formula  symmetry  case  functional  remark  result  measured
SrCu3Ge2  P63/mmc  neutral Sr interstitial, 36-atom cell  GGA-PBEsol  -  density of states within about 0.4 eV of the Fermi energy 0.381 states/eV per atom  -
Ga4AlN5  Imm2  -  B1WC  -  calculated width of the largest electronic gap close to E<sub>F</sub> 3.331 eV; calculated energy gap between occupied and unoccupied states 3.331 eV  Al0.2Ga0.8N (alloy, wurtzite, P63mc): band gap = 3.88 eV (film, 295 K, optical transmission)
BaIrGe  P4/nmm  -  GGA-PBEsol  -  lowest q = 0 optical phonon frequency ν<sub>opt</sub> (minus sign if imaginary) 68.74 1/cm  -
ZrRhCuIn  F-43m, cubic  -  GGA-PBEsol  -  lowest q = 0 optical phonon frequency ν<sub>opt</sub> (minus sign if imaginary) 99.58 1/cm  -
Sn<sub>4</sub>AsSeS<sub>2</sub>  P2/m, monoclinic  -  HSE06  -  density of states within about 0.4 eV of the Fermi energy 0.314 states/eV per atom  -
Hf3PtCu2Zn3  P31m  neutral Pt-on-Zn antisite, 27-atom cell  r²SCAN  -  average outward relaxation of the first-neighbor shell around the defect 0.139 Å; largest displacement of a host atom 0.172 Å  -
LaTi<sub>2</sub>Ga<sub>4</sub>  I4/mmm, tetragonal  -  PET-MAD-S 1.6 (machine-learned potential)  -  bulk modulus B<sub>0</sub> 80 GPa  -
Ti<sub>4</sub>SiBi<sub>2</sub>  I4/mcm, tetragonal  -  GGA-PBEsol  -  calculated bandgap energy 0.00 eV  -
Cu<sub>2</sub>P  Fm-3m, cubic  (111) face, thickness t = 12.5 Å  r²SCAN+D3(BJ)  -  work function 4.70 eV  -
CoPtNi<sub>2</sub>Al<sub>2</sub>  P4mm, tetragonal  substitutional ruthenium on the cobalt site (RuCo), 1-in-4 replacement  HSE06  doubtful: it includes the strain energy of another functional's geometry  ΔE<sub>sub</sub> 0.41 eV  -
WV3Se8  Cm  sheet, 2 layers  r²SCAN+D3(BJ)  -  work function 5.60 eV  -
Ca<sub>2</sub>PdPtIn<sub>12</sub>  I4/mmm, tetragonal  -  PET-OMat-S (machine-learned potential)  -  ΔH<sub>f</sub> -0.29 eV/atom  -
zinc(II) selenide  R3m, rhombohedral  neutral zinc vacancy (VZn) (site 2 of 4), supercell of 32 atoms  HSE06  doubtful: the moment doesn't fit the electron count, so bands are partly filled on this k-mesh  calculated width of the largest electronic gap close to E<sub>F</sub> 1.923 eV; calculated energy gap between occupied and unoccupied states 0.000 eV; total spin magnetic moment of the cell 0.750 μ_B; largest on-site spin moment 0.242 μ_B  undoped ZnSe (zincblende, F-43m): band gap = 2.7 eV (298 K)
CaSnO3  R-3  Bi substituting for Ca, 1 in 8  HSE06  doubtful: it includes the strain energy of another functional's geometry  ΔE<sub>sub</sub> 7.14 eV  -
ordered In<sub>0.25</sub>Al<sub>0.75</sub>As  P-4m2, tetragonal  substitutional germanium on the arsenic site (GeAs) (site 1 of 5), x_Ge = 3.12%  GGA-PBEsol  doubtful  total spin magnetic moment of the cell 0.333 μ_B; largest on-site spin moment 0.071 μ_B  -
tetragonal yttrium oxychloride  P4/nmm, tetragonal  neutral interstitial lithium (Li<sub>i</sub>), 24-site supercell, all Δμ = 0 relative to the elemental phases  GGA-PBEsol  -  formation enthalpy 2.40 eV  -
CaSnTeO<sub>6</sub>  P312, trigonal  (11-20) face, thickness t = 10.6 Å  HSE06  -  EA 4.74 eV  -
Lu<sub>2</sub>S<sub>2</sub>Te  Immm, orthorhombic  -  rev-vdW-DF2  -  m<sub>h</sub>* (harmonic average over directions) 0.300 m_e  -
BeZnGe<sub>2</sub>As<sub>4</sub>  I-4, tetragonal  -  PET-MAD-S 1.6+D3(BJ) (machine-learned potential)  -  lowest q = 0 optical phonon frequency ν<sub>opt</sub> (minus sign if imaginary) 91.08 1/cm  -
In<sub>3</sub>Ga<sub>2</sub>AsSb<sub>4</sub>  Imm2, orthorhombic  -  GGA-PBEsol  -  calculated bandgap energy 0.00 eV  -
Sc<sub>4</sub>BiS<sub>2</sub>  P2<sub>1</sub>/m, monoclinic  substitutional tin on the bismuth site (SnBi), 1-in-4 replacement  GGA-PBEsol  -  density of states within about 0.4 eV of the Fermi energy 0.624 states/eV per atom  -
CdHgZn<sub>2</sub>Te<sub>3</sub>Se  Pm, monoclinic  -  Stillinger-Weber (force field)  -  bulk modulus B<sub>0</sub> 52 GPa  -
Ti<sub>8</sub>C<sub>3</sub>N<sub>2</sub>  C2/m, monoclinic  -  PET-MAD-S 1.6 (machine-learned potential)  -  bulk modulus B<sub>0</sub> 172 GPa  -
Ag<sub>2</sub>MnGeS<sub>4</sub>  I-4, tetragonal  neutral interstitial copper (Cu<sub>i</sub>), supercell of 32 atoms  WC  doubtful  total spin magnetic moment of the cell 0.333 μ_B; largest on-site spin moment 4.231 μ_B  -